Task: estimate the r²SCAN result for scandium iridium silicide (Sc5Ir4Si10) (P4/mbm, no. 127).
Answer: calculated band-gap energy 0.00 eV
In the lab, it shows a band gap of 0 eV (a metal, no gap).

Task: estimate the r²SCAN result for intermetallic La2Pt7In12 (P-6, no. 174).
Answer: calculated band-gap energy 0.00 eV

Q: What does r²SCAN give for Y3BBr3 (I4132)?
A: The calculated band-gap energy is 0.00 eV.

Task: estimate the HSE06 result for Sr2Ca2P3 (C2/m).
Answer: calculated band-gap energy 1.51 eV

Q: What does r2SCAN+rVV10 give for stannite CuZn2InS4?
A: The calculated band-gap energy is 1.20 eV.

Q: What does HSE06 give for Ca2InCl5 (Cmcm)?
A: The calculated band-gap energy is 4.39 eV.

Q: What does HSE06 give for CdAs2 (I4122)?
A: The calculated band-gap energy is 0.93 eV.
Experiment gives it a band gap of 1.0 eV (tetragonal).

Task: estimate the r²SCAN result for zirconium tin oxide (ZrSn2O6) (P-31m, no. 162).
Answer: calculated band-gap energy 3.94 eV

Q: What does HSE06 give for gadolinium niobium vanadium oxide (Gd8Nb7VO32) (C2, no. 5)?
A: The calculated band-gap energy is 4.58 eV.

Task: estimate the r2SCANh result for MgZn7Ta8O28 (C2).
Answer: calculated band-gap energy 4.88 eV

Q: What does HSE06 give for Ga8Sb7As (F-43m, no. 216)?
A: The calculated band-gap energy is 0.32 eV.

Task: estimate the HSEsol result for Ag16BiIn15Se16S16 (C2).
Answer: calculated band-gap energy 1.20 eV

Q: What does HSE06 give for KBePO4 (Pna2_1, no. 33)?
A: The calculated band-gap energy is 7.21 eV.

Task: estimate the HSEsol result for Ag2CdSiS4 (I-42m, no. 121).
Answer: calculated band-gap energy 2.07 eV
Experiment gives Ag2CdSiS4 (Pmn21) a band gap of 2.56 eV (powder, diffuse reflectance).

Q: What does HSE06 give for yttrium silver telluride (YAgTe2) (P-42_1m, no. 113)?
A: The calculated band-gap energy is 1.44 eV.

Q: What does HSE06 give for In8SbP7 (F-43m, no. 216)?
A: The calculated band-gap energy is 0.83 eV.

Task: estimate the r2SCAN+rVV10 result for AgIn24As7Se48 (P1).
Answer: calculated band-gap energy 0.14 eV

Q: What does HSE06 with spin-orbit coupling give for ReTe2Cl4 (I-4)?
A: The calculated band-gap energy is 2.68 eV.

Task: estimate the an optimally tuned hybrid with spin-orbit coupling result for barium magnesium bismuth fluoride (BaMgBiF) (P4/nmm, no. 129).
Answer: calculated band-gap energy 1.17 eV
As measured, it has a band gap of 0.9 eV (LaOAgS-type (1111) tetragonal, powder, diffuse reflectance).

Q: What does HSE06 give for K2Pb2Te3 (C2/c)?
A: The calculated band-gap energy is 1.17 eV.

Task: estimate the an optimally tuned hybrid with spin-orbit coupling result for VO(AsO4) (P2_1/c, no. 14).
Answer: calculated band-gap energy 4.73 eV

Task: estimate the r²SCAN result for TaNb7Si8O32 (I-42m, no. 121).
Answer: calculated band-gap energy 0.47 eV

Q: What does r²SCAN give for Lu7Pt3 (P63mc)?
A: The calculated band-gap energy is 0.00 eV.

Q: What does PBEsol give for ZrInAl (I41/amd)?
A: The calculated band-gap energy is 0.00 eV.